DFT results

Crystal & Space group & expt. & Theory & Remark & Result \\
\hline
Ga2Sn2S5 & Pna21, #33 & Ga2Sn2S5 (orthorhombic): band gap = 2.14 eV & optB88-vdW & - & calculated energy band gap 1.66 eV \\
Fe2CoGa & F-43m, #216 & - & r2SCAN+rVV10 & - & binding energy per atom relative to free atoms 4.60 eV per atom \\
wolframite-type magnesium tungstate & P2/c, #13 & - & r2SCAN0 & - & ε_inf 3.77 \\
CaZnOS (calcium zinc oxysulfide) & P63mc, #186 & band gap = 3.7 eV (hexagonal) & HSE06 & - & calculated energy band gap 3.96 eV \\
Li2In2GeSe6 & Cc & a = 12.723, b = 7.453, c = 12.67 Å (single crystal, 296 K, single-crystal diffraction, on the paper's own axes) & r2SCAN+rVV10 & - & a-axis lattice constant 12.762 angstrom; unit cell dimension b 7.449 angstrom; cell length c 12.694 angstrom; interaxial angle β 110.04 ° \\
Ba2B6O9(OH)4 & P21, #4 & volume = 9.86 Å³/atom (296 K, diffraction) & r2SCAN+D4 & - & atomic volume 9.8 Å³ per atom \\
zero-dimensional perovskite tetracesium lead hexabromide & - & volume = 42.84 Å³/atom (diffraction) & optB88-vdW & - & atomic volume 42.1 Å³ per atom \\
orthorhombic strontium zirconate & Pnma, #62 & - & PBE0 & - & calculated energy band gap 6.09 eV \\
eulytite (bismuth orthosilicate) & - & - & r2SCAN+D4 & - & ΔEf -2.22 eV per atom \\
CrF2 (chromium(II) fluoride) & P21/c, #14 & - & BLYP & in its own antiferromagnetic order & magnetic moment 0.00 μB/atom \\
PtHg & P4/mmm & volume = 16.88 Å³/atom (diffraction) & rev-vdW-DF2 & - & atomic volume 17.7 Å³ per atom \\
AlB2-type TaB2 & P6/mmm & a = 3.088, c = 3.226 Å (hexagonal) & revPBE & - & a-axis lattice constant 3.111 angstrom; cell length c 3.335 angstrom \\